## TiMoN2 in P-6, no. 174, substitutional Bi on the Mo site (site 1 of 3), substituted fraction x = 1/9
SCAN results
N(E) within ~0.4 eV of EF: 0.191 states/eV per atom

## MoSeTe in R3m, sheet, 2 layers
r²SCAN+D3(BJ) results
cleavage energy Ecl: 0.5 J/m^2

## Mg2Ti3SnO10 in Cm
DFT (LDA) results
mean separation ⟨d⟩ between titanium and its 6 closest neighbors: 1.964 angstrom
mean separation ⟨d⟩ between tin and its 6 closest neighbors: 2.044 angstrom

## Co in Im-3m
MEAM (force field) results
aggregate compressional wave velocity VP: 5.849 km s⁻¹
aggregate shear-wave velocity VS: 2.993 km s⁻¹
θD from elastic constants: 448.0 K
experiment: Co (P63/mmc): transverse speed of sound = 3.049 km/s (298 K), Debye temperature = 445 K (calorimetric, low-temperature limit); Co (fcc + hcp): longitudinal speed of sound = 5.749 km/s (polycrystal, cast, mixed 33% fcc and 67% hcp)

## (010)-oriented NiCu2 surface in Immm, no. 71, t_film = 10.6 Å
EAM (force field) results
surface energy σ: 2.5 J/m^2

## (11-20)-oriented Ba2PCl surface in R-3m, no. 166, t_film = 4.6 Å
DFT (LDA) results
surface energy σ: 0.6 J/m^2

## B1 lead(II) selenide
DFT-r2SCAN results
computed band gap Eg: 0.4 eV
experiment: band gap = 0.26 eV (295 K, optical absorption edge)

## (110)-oriented thortveitite-type indium germanate surface, t_film = 5.2 Å
DFT-r2SCAN results
surface energy σ: 1.0 J/m^2

## La2ScAlO6 in R-3, no. 148
DFT-PBEsol results
⟨ε∞⟩: 4.974

## beta-Ge3N4 in P63/m
DFT-HSE06 results
computed band gap Eg: 3.6 eV

## (110)-oriented zincblende aluminum nitride surface, t_film = 15.5 Å
BLYP results
remark: doubtful: it includes the strain energy of another functional's geometry
surface energy σ: 2.3 J/m^2

## Ag3In, thin (111)-oriented layer, with a thickness of about 10 Å
DFT-PBEsol results
N(E) within ~0.2 eV of EF: 0.417 states/eV per atom